Pb3WO6 [Fm-3m], at 3 GPa by DFT-LDA => volume 14.8 Å^3/atom
Tl2WF6 [No. 164] by DFT (PBEsol) => volume 16.6 Å^3/atom
B2 cobalt monosilicide by SevenNet-l3i5 (machine-learned potential) => volume 10.8 Å^3/atom
CoPtRu6Si8 [No. 6] by DFT (PBEsol) => volume 13.2 Å^3/atom
ZnTl3AsSe4 [No. 1], -0.5% (001) biaxial strain by HSE06 hybrid DFT => volume 29.2 Å^3/atom
zircon-type ytterbium arsenate, -3% uniaxial deformation along [001] by MACE-MPA-0 (machine-learned potential) => volume 14.0 Å^3/atom; vs measured: unstrained YbAsO4 (I41/amd): volume = 12.64 Å³/atom (293 K, diffraction)
In3GaN3Sb [No. 156], +1% uniaxial deformation along [0001] by r²SCAN+rVV10 => volume 18.5 Å^3/atom
PbSi4O9 [C2] by HSE06 hybrid DFT => volume 11.1 Å^3/atom
NiAgSn2 [No. 11] by DFT (PBEsol) => volume 18.6 Å^3/atom
Pt2SSeTe2 [No. 160] by BEEF-vdW => volume 24.2 Å^3/atom
Pt3HgIn2 [P4/mmm], +3% biaxial strain in the (001) plane by r2SCAN meta-GGA => volume 17.9 Å^3/atom
TiSi (titanium monosilicide) [No. 221] by DFT-LDA => volume 14.4 Å^3/atom
Mg4Sc5Ni [P4/mmm], +2% uniaxial strain along [001] by DFT-LDA => volume 20.5 Å^3/atom
K2PbCd2Te4 [C2/m] by DFT (PBEsol) => volume 34.2 Å^3/atom
CaCrCoC2 [No. 119] by MS-PBEl => volume 12.5 Å^3/atom
WGe2 [I4/mmm], +1.2% biaxial strain in the (110) plane by HSE06 hybrid DFT => volume 15.2 Å^3/atom
TiCo4Al3 [No. 123], +1.2% (110) biaxial strain by r2SCAN meta-GGA => volume 11.8 Å^3/atom
Ba3Sc4O9 [R-3], -3% biaxial strain in the (0001) plane by r2SCAN meta-GGA => volume 13.8 Å^3/atom
Ag3CuSe2 [No. 155] by DFT (PBEsol) => volume 20.3 Å^3/atom
Ca2Ag2AlSn3 [No. 8], pressure: 0.5 GPa by r2SCAN meta-GGA => volume 23.6 Å^3/atom
anti-CdI2-type tantalum hemicarbide, +3% (11-20) biaxial strain by PET-OMat-S (machine-learned potential) => volume 14.5 Å^3/atom; vs measured: unstrained Ta2C (P-3m1): volume = 13.77 Å³/atom (293 K, diffraction)
FePt2Ga [No. 139] by DFT-LDA => volume 13.6 Å^3/atom
Bi2Si3O9 [P63/m], at 8 GPa by r2SCAN meta-GGA => volume 12.5 Å^3/atom
NiAgGa4 [No. 123] by DFT (PBEsol) => volume 16.6 Å^3/atom
Ti2AlC MAX phase [P63/mmc], -2% uniaxial strain along [1-100] by r2SCAN meta-GGA => volume 13.7 Å^3/atom
phenacite-type zinc germanate, -1% uniaxial deformation along [0001] by rigid-ion Morse (force field) => volume 13.2 Å^3/atom; vs measured: unstrained Zn2GeO4 (R-3): volume = 13.41 Å³/atom (diffraction)
GaSb (gallium antimonide) [No. 205] by PET-OMAD-S (machine-learned potential) => volume 26.0 Å^3/atom
ZrFeCo4 [No. 216], -3.6% (001) biaxial strain by CHGNet 0.3.0 (machine-learned potential) => volume 12.4 Å^3/atom
AlSe [Pnnm] by DFT (PBEsol) => volume 26.2 Å^3/atom
Cd2SnGeAs4 [No. 121] by DFT (PBEsol) => volume 26.4 Å^3/atom
tetragonal YNbO4 [I41/a], at 1.5 GPa by MACE-MPA-0 (machine-learned potential) => volume 12.8 Å^3/atom; vs measured: YNbO4 (C2/c) at ambient pressure: volume = 12.36 Å³/atom (diffraction)
Mg6Pd2AlGa [No. 25] by r2SCAN meta-GGA => volume 19.0 Å^3/atom